GLLB-SC predicts that tetragonal PbCdGeSe4 (space group I-4) has a hole mass (harmonic mean over directions) of 0.738 m_e.

GGA-PBEsol predicts that λ-Ta2O5 (at 10 GPa) has a mean electron mass of 0.55 m_e.

PBE+U predicts that hexagonal Zn2FeGaO5 (space group P63/mmc) has a net moment of 0.6 μB/atom.

r2SCAN+D3(BJ) gives trigonal SnBiBr (space group P3m1) (at 1 GPa) a volume of 29 Å³/atom.

GGA-PBE predicts that cubic PtCu3 (space group Pm-3m) (at 2.5 GPa) has a Drude plasma energy (mean over directions) of 6.556 eV and a resistivity times mean free path, ρλ (mean over directions) of 8.924 10⁻¹⁶ Ω m².

DFT-LDA gives rhombohedral Al3Ga2As3Sb2 (space group R3m) (remark: doubtful: so small a gap may close between the k-points) a theoretical band gap of 0.0 eV.

GGA-PBEsol predicts that CuMnO2 (space group P-1) (at 5 GPa) has a volume of 11 Å³/atom. Experimentally, CuMnO2 (C2/m) at ambient pressure has a volume of 11.38 Å³/atom (diffraction).

r²SCAN gives rhombohedral GeSnN2 (space group R-3m) (at 7.5 GPa) a lattice constant a of 3.249 Å, a lattice constant c of 16.27 Å, a density of 7.348 g/cm³ and a mean distance to the nearest neighbour of 2.269 Å.

GGA-PBEsol gives trigonal Ru6CN2 (space group P312) a density of 10.70 g/cm³, a mean distance to the nearest neighbour of 2.037 Å, a lattice constant a of 4.860 Å, a lattice constant c of 4.905 Å and a mean distance from the Ru site to its 3 nearest neighbours of 2.040 Å.

SCAN predicts that cubic K2GaBO4 (space group F-43m) (at 7.5 GPa) has a theoretical smallest direct gap of 4.527 eV.

MACE-MPA-0 (machine-learned potential) gives Mn2FeCo (space group Pmm2) an energy of formation of 0.0 eV/atom.

GGA-PBE predicts that a two-dimensional crystal of MoW3Se6Te2 (-1% uniaxial strain in its plane, at right angles to a shortest lattice vector) has an energy relative to the unstrained cell of 1.092 meV/atom and a uniaxial stress, positive in tension of -1.067 N/m.

rSCAN predicts that CaC2-type SrC2 has a lowest optical phonon at the zone centre (negative if imaginary) of 197.9 cm⁻¹.

GGA-PBEsol gives tetragonal KScCo2O6 (space group P4/mmm) a density of states within about 0.2 eV of the Fermi level of 0.471 states/eV per atom, a spin polarisation near the Fermi level of -24.16 % and a largest spin moment on one atom of 1.004 μB.

GGA-PBE gives In2Al2GaSb5 (space group C2) (remark: doubtful: the gap is so narrow that the bands may be inverted) a hole mass (harmonic mean over directions) of 0.043 m_e.

PBE+D3(BJ) predicts that TaW2SnSe3S5 (space group P3m1) (+0.8% biaxial strain in the (0001) plane) has a strain normal to the (0001) plane of -0.451 %.

GGA-PBE gives monoclinic GaAl2N3 (space group Pm) (+1% uniaxial strain along [010], other dimensions held) a mean electron mass of 0.26 m_e.

GGA-PBE predicts that rock-salt CdTe (space group Fm-3m) (-1.5% uniaxial strain along [110]) has a density of states within about 0.2 eV of the Fermi level of 0.436 states/eV per atom and a mean Fermi velocity of 5.464 10⁵ m/s.

GGA-PBEsol predicts that orthorhombic In2Al2PBi3 (space group Pmm2) (+0.75% shear strain between [001] and [100]) has a theoretical band gap of 0.0 eV.

GGA-PBEsol predicts that PdNiGe2 (space group P21/m) (-3% biaxial strain in the (001) plane) has a density of states within about 0.2 eV of the Fermi level of 0.359 states/eV per atom.

PBE+D3(BJ) predicts that monoclinic W2Mo2SeTe7 (space group Pm) (-1% biaxial strain in the (001) plane) has a lattice constant a of 6.220 Å, a lattice constant b of 3.417 Å, a lattice constant c of 13.60 Å, a density of 8.835 g/cm³, a mean distance to the nearest neighbour of 2.690 Å and a shortest distance from W to its first shell of neighbours of 2.534 Å.

AM05 gives tetragonal HfO2 (space group P42/nmc) (+1.5% shear strain between [100] and [001]) an energy relative to the unstrained cell of 0.179 meV/atom and a shear stress of 0.348 GPa.

revPBE gives trigonal Cu2InScO4 (space group P-3m1) (on the lattice of Cu2InAlO4) a theoretical smallest direct gap of 1.327 eV.

GGA-PBEsol gives ThCr2Si2-type LaCo2P2 (space group I4/mmm) (+2% biaxial strain in the (110) plane) a volume of 16 Å³/atom.